First-principles data

β-LiGaO₂; PBE; lattice constant a 5.463 Å; lattice constant b 6.437 Å; lattice constant c 5.086 Å; density 4.036 g/cm³; mean distance to the nearest neighbour 1.901 Å; shortest distance from Li to its first shell of neighbours 1.987 Å; vs measured: a = 5.402, b = 6.372, c = 5.007 Å (orthorhombic wurtzite-like, 300 K, Pna21 setting, on the paper's own axes), density 4.19 g/cm³ (orthorhombic, class 2mm)
Ge₂SbGaTe₅ [P3m1], (0001) biaxial strain, ε = -0.75%; rev-vdW-DF2; lattice constant a 4.161 Å; lattice constant c 16.86 Å; density 6.402 g/cm³; mean distance to the nearest neighbour 2.918 Å; shortest distance from Te to its first shell of neighbours 2.774 Å; longest distance from Te to its first shell of neighbours 3.179 Å
Cu₂InGaS₄ [I4̄], (001) biaxial strain, ε = -0.5%; PBE; lattice constant a 5.444 Å; lattice constant c 11.02 Å; density 4.473 g/cm³; mean distance to the nearest neighbour 2.342 Å; shortest distance from Cu to its first shell of neighbours 2.315 Å; longest distance from Cu to its first shell of neighbours 2.330 Å
ScV₃As₅ [P6̄2m], P = 4 GPa; PBEsol; lattice constant a 7.835 Å; lattice constant c 3.651 Å; density 4.897 g/cm³; mean distance to the nearest neighbour 2.345 Å; shortest distance from Sc to its first shell of neighbours 2.624 Å; longest distance from Sc to its first shell of neighbours 2.624 Å
cubic perovskite KMnF₃ [Pm3̄m]; PBEsol; lattice constant a 4.164 Å; density 3.474 g/cm³; mean distance to the nearest neighbour 2.254 Å; vs measured: a = 4.182 Å (cubic perovskite, X-ray diffraction), density 3.42 g/cm³ (perovskite)
W7Mo [C2/m]; r2SCAN; lattice constant a 5.482 Å; lattice constant b 8.956 Å; lattice constant c 5.486 Å; density 18.08 g/cm³; mean distance to the nearest neighbour 2.741 Å; β of the conventional cell 109.5 °
RbAu₃S₂ [C2/m]; PBE; lattice constant a 20.56 Å; lattice constant b 4.484 Å; lattice constant c 8.576 Å; density 6.840 g/cm³; mean distance to the nearest neighbour 2.524 Å; β of the conventional cell 114.6 °
α-SnO; PBE+D3(BJ); lattice constant a 3.837 Å; lattice constant c 4.758 Å; density 6.387 g/cm³; mean distance to the nearest neighbour 2.241 Å; shortest distance from Sn to its first shell of neighbours 2.241 Å; longest distance from Sn to its first shell of neighbours 2.241 Å; vs measured: a = 3.799, c = 4.841 Å (diffraction), density 6.45 g/cm³ (tetragonal, 298 K)